olivine-type lithium zinc chloride, Vac_{Zn}× defect, Zn-rich conditions by r²SCAN+rVV10 => E_f 5.44 eV
cubic perovskite barium zirconium oxide(4 1 1) surface by DFT-r2SCAN (remark: may be polar) => surface energy σ 1.90 J/m^2
rhombohedral Ag₂MoBr₆ in R-3 by r²SCAN+rVV10 => shear modulus G 9 GPa, E 24 GPa
CdZnSe2 in P-4m2, (112) surface by r²SCAN+rVV10 => surface energy σ 0.50 J/m^2
BiSb2Te4 in R-3m by r²SCAN+rVV10 => degree of elongation of the equilibrium particle shape 1, degree of flatness of the equilibrium particle shape 1.69, area fraction of the dominant facet family in the Wulff shape 33 %, weighted surface energy of the Wulff shape 0.281 J/m^2, formation energy E_f of 5 nm NPs -0.020 eV atom⁻¹, Wulff shape sphericity Ψ 0.90
orthorhombic CuGePSe in Pca2₁ by r²SCAN+rVV10 => density ρ 5.10 g/cc, E_hull (compound itself excluded from the hull) 5 meV/atom, cohesive energy of the solid 3.82 eV atom⁻¹
rhombohedral MgTi₃Co₄(11-20) surface in R-3m by RPBE (remark: on (11−20), with the saddle 0.36 eV below the gas) => DFT-RPBE N₂ dissociation barrier starting from the gas-phase molecule 0.00 eV
YGa in Cmcm by DFT-r2SCAN => density ρ 5.51 g/cc, E_hull (compound itself excluded from the hull) -35 meV/atom, cohesive energy of the solid 4.25 eV atom⁻¹, DOS at E_F 0.53 per eV per atom
tetragonal Fe₅Ga₂Si in P4/mmm by DFT-r2SCAN => density ρ 7.64 g/cc, E_hull (compound itself excluded from the hull) 116 meV/atom, cohesive energy of the solid 4.26 eV atom⁻¹, DOS at E_F 0.47 per eV per atom
tetragonal La₄AuCl₃ in I4/mmm by r²SCAN+rVV10 => formation energy -1.70 eV atom⁻¹
O3-NaTiO2 in R-3m by DFT-r2SCAN (remark: the magnetic order is undecided) => total magnetic moment per atom 0.00 μB per atom
triclinic Zr₇Ta₈WC₁₆ in P-1 by DFT-r2SCAN => density ρ 10.82 g/cc, E_hull (compound itself excluded from the hull) 31 meV/atom, cohesive energy of the solid 8.10 eV atom⁻¹, DOS at E_F 0.27 per eV per atom
YBiTe3 in P21/m by DFT-r2SCAN => high-frequency dielectric constant ε_∞ (r2SCAN) 10.56
orthorhombic manganese(II) niobate(2 1 1) surface in Pbcn by DFT-r2SCAN => surface energy σ 1.01 J/m^2
monoclinic Ba₃In₂(AsO₄)₄ in P2₁/c, Vac_{O}× defect, O-rich conditions by DFT-HSE06 => E_f 2.48 eV
BaV3O8 in P21/m, (10-1) surface by r²SCAN+U => adsorption energy of atomic hydrogen on a surface anion -0.42 eV
In6MoO12 in R-3 by DFT-HSE06 => calculated minimum vertical gap between the valence and conduction bands 3.72 eV, calculated band gap with SOC 3.66 eV
rhombohedral calcium carbodiimide in R-3m by r²SCAN+rVV10 => average volume per atom 14.3 A^3/atom; vs experiment: volume = 14.54 Å³/atom (diffraction)
vanadium(IV) oxide(B) in C2/m by DFT-HSE06 => largest atomic magnetic moment 0.81 μB, μ_0M 0.00 T, energy of the lowest non-ferromagnetic order relative to the ferromagnetic state -1 meV per magnetic atom
triclinic Sn₂Ge₂O₇ in P-1 by DFT-r2SCAN => shear modulus G 41 GPa, E 106 GPa
monoclinic Ca₇Sc₁₆VSe₃₂(2 2 -1) surface in C2/m by DFT-r2SCAN (remark: may be polar) => surface energy σ 0.53 J/m^2
tetragonal ordered Mg₀.₈Cd₀.₂Ag(1 1 1) surface in P4/mmm by DFT-r2SCAN => vacuum work function 4.07 eV
tetragonal Zn₂InPN₄ in I-4 by DFT-HSE06 => electron complexity factor (HSE06) 1, smallest principal electron effective mass (HSE06) 0.28 m₀, HSE06 electron effective mass along the heaviest direction 0.30 m₀, minimum vertical separation between the two lowest conduction bands near the CBM (HSE06) 1.85 eV, assured n-type complexity factor calculated with the HSE06 hybrid functional 1, assured electron DOS mass m_de calculated with the HSE06 hybrid functional 0.28 m₀
tetragonal Hf₃Ge in P4₂/n by DFT-PBEsol => K_0 132 GPa